[r2SCAN+rVV10] cubic AgLi2Sb (F-43m): calculated VBM–CBM gap = 0.70 eV
[r2SCAN+rVV10] tetragonal BiCaK (P4/nmm): calculated VBM–CBM gap = 1.42 eV
[DD-r2SCANH with spin-orbit coupling] rhombohedral CuLuO2 (R-3m): calculated VBM–CBM gap = 4.51 eV
[r2SCAN+rVV10] γ′-AlPt3: calculated VBM–CBM gap = 0.00 eV
[HSE06] hexagonal bismuth trichloride (P63/m): calculated VBM–CBM gap = 4.05 eV
[r2SCAN] Cs2KTlF6 (Fm-3m): calculated VBM–CBM gap = 4.59 eV
[r2SCAN+rVV10] tetragonal AgLiBr2 (I41/amd): calculated VBM–CBM gap = 1.94 eV
[HSE06] orthorhombic magnesium tin nitride: calculated VBM–CBM gap = 2.27 eV; vs experiment: MgSnN2 (alloy, Fm-3m): band gap 2.3 eV
[DD-r2SCANH] rhombohedral ScAl3B4O12 (R32): calculated VBM–CBM gap = 7.69 eV
[HSE06] monoclinic K2NH5 (Cm): calculated VBM–CBM gap = 4.44 eV
[G0W0 with spin-orbit coupling] monoclinic bismuth(III) arsenate (P21/m): calculated VBM–CBM gap = 5.13 eV
[DD-r2SCANH with spin-orbit coupling] rhombohedral In3AsSe2S (R3m): calculated VBM–CBM gap = 1.14 eV
[HSE06] rhombohedral InBi2Se4Cl (R3m): calculated VBM–CBM gap = 1.46 eV
[HSE06] tetragonal bismuth chloride oxide: calculated VBM–CBM gap = 3.57 eV; vs experiment: band gap 3.44 eV
[r2SCAN+rVV10] cubic Pb3CaBr8 (P-43m): calculated VBM–CBM gap = 3.11 eV
[r2SCAN+rVV10] monoclinic thallium(I) molybdate (C2/m): calculated VBM–CBM gap = 3.50 eV
[HSE06] orthorhombic UPtO4 (Immm): calculated VBM–CBM gap = 1.72 eV
[HSE06] MgP2H2F10 (P-1): calculated VBM–CBM gap = 9.35 eV
[HSE06] Cs3(CO3)F (R-3c): calculated VBM–CBM gap = 5.15 eV
[HSE06] Ca2Te3O8 (C2/c): calculated VBM–CBM gap = 5.01 eV
[HSE06] orthorhombic PbBi2O6Te (Cmc21): calculated VBM–CBM gap = 3.24 eV
[r2SCAN] trigonal Pd2MgLi3Ge2 (P3m1): calculated VBM–CBM gap = 0.00 eV
[HSE06] CdCl2 (Pnnm): calculated VBM–CBM gap = 4.13 eV; vs experiment: CdCl2 (R-3m): band gap 6.4 eV (single crystal, near-normal-incidence reflectance)
[an optimally tuned hybrid with spin-orbit coupling] tetragonal barium copper sulfur fluoride (P4/nmm): calculated VBM–CBM gap = 3.22 eV; vs experiment: band gap 3.2 eV (optical measurement)
[r2SCAN] hexagonal Ga3W2Hf3H (P63/mcm): calculated VBM–CBM gap = 0.00 eV
[r2SCAN+rVV10] Na4O(O2) (C2/m): calculated VBM–CBM gap = 2.53 eV
[HSE06] cubic Li2KSb (Fm-3m): calculated VBM–CBM gap = 2.03 eV
[r2SCAN] orthorhombic BeSrRb2I6 (Pnma): calculated VBM–CBM gap = 4.35 eV
[r2SCAN+rVV10] rhombohedral Sr4BN3F2 (R-3m): calculated VBM–CBM gap = 1.95 eV
[HSE06] orthorhombic lead fluoroiodide (Pnma): calculated VBM–CBM gap = 3.61 eV
[r2SCAN+rVV10] tetragonal lithium nitride hydride (I41/a): calculated VBM–CBM gap = 2.43 eV
[r2SCAN] tetragonal ZnAg2F4 (I4/mmm): calculated VBM–CBM gap = 1.47 eV